Computed values

Formula & Symmetry & System & Theory & Remark & Result & measured \\
\hline
trigonal BaFe2O6 & P-31m & - & DFT (r2SCAN) & not the ground state; doubtful & ΔHf -1.74 eV per atom & - \\
hexagonal ZrNi2Al & P63/mmc & - & MACE-MPA-0 (machine-learned potential) & - & polycrystalline shear modulus in the Voigt-Reuss-Hill approximation 70.18 GPa; VRH-averaged elastic modulus E 182.2 GPa; single-crystal elastic constant C11 246.6 GPa; single-crystal elastic constant C12 107.2 GPa; single-crystal elastic constant C13 96.10 GPa; single-crystal elastic constant C33 262.6 GPa & - \\
CsKLi2Se2 & P4mm & - & DFT (LDA) & - & V/N 25.3 Å³ per atom & - \\
rhombohedral PbMgSeTe & R3m & - & PET-OMAD-S (machine-learned potential) & - & ΔHf -0.71 eV per atom & - \\
CuAl2-type In2Cu & - & - & vdW-DF-C09 & - & V/N 19.5 Å³ per atom & - \\
monoclinic YVOSe2 & C2/m & under 10 GPa pressure & PBEsol+DMFT & - & largest long-lived d-shell local moment in the paramagnetic state 2.098 μB; largest unscreened (instantaneous) d-shell local moment 2.470 μB & - \\
D019 MoRh3 & P63/mmc & - & DFT-PBEsol & - & wavenumber of the lowest-lying optical phonon at the Brillouin zone centre (negative if imaginary) 117.5 cm-1 & - \\
fluorite-type SrCl2 & Fm-3m & - & hybrid DFT (HSE06) & - & calculated minimum direct band gap 6.816 eV & band gap 7.5 eV (Cl K and L2) \\
Pd2AuIn4 & C2/m & +3% shear strain between [010] and [001] & mBEEF & - & N(E) within ~0.2 eV of EF 0.388 states/eV per atom & - \\
monoclinic Cs4Si2AsP3 & Cm & - & hybrid DFT (HSE06) & - & longitudinal sound velocity vl (polycrystalline) 2.817 km/s; transverse acoustic velocity vT in polycrystalline form 1.582 km/s; Debye temperature from elastic constants 161.2 K & - \\
orthorhombic GaAl3As3Sb & Pmm2 & - & GFN1-xTB (tight binding) & - & V/N 23.1 Å³ per atom & - \\
tetragonal Fe2CuAl3 & P4/mmm & ε_[110] = -0.75%, uniaxial & DFT (LDA) & - & total magnetic moment per atom 0.03 μB/atom & - \\
tetragonal PtNi2Ga & I-4m2 & - & PBEsol+DMFT & - & largest long-lived d-shell local moment in the paramagnetic state 0.306 μB; largest unscreened (instantaneous) d-shell local moment 1.028 μB; mass enhancement m*/m 1.809 & - \\
trigonal Ba2CaSrTaNbO9 & P3m1 & - & DFT (r2SCAN) & - & mean high-frequency relative permittivity 4.065; directionally averaged long-wavelength refractive index 2.016; birefringence (ne − no) -0.071 & - \\
tetragonal NaCuO & I4/mmm & - & HSEsol & - & calculated minimum direct band gap 2.789 eV & - \\
rhombohedral In5Al2P4As3 & R3m & (0001)-plane biaxial strain: +2.4%, cell clamped out of plane & DFT-PBEsol & without LO-TO splitting & highest Γ-point phonon frequency 413 cm-1 & - \\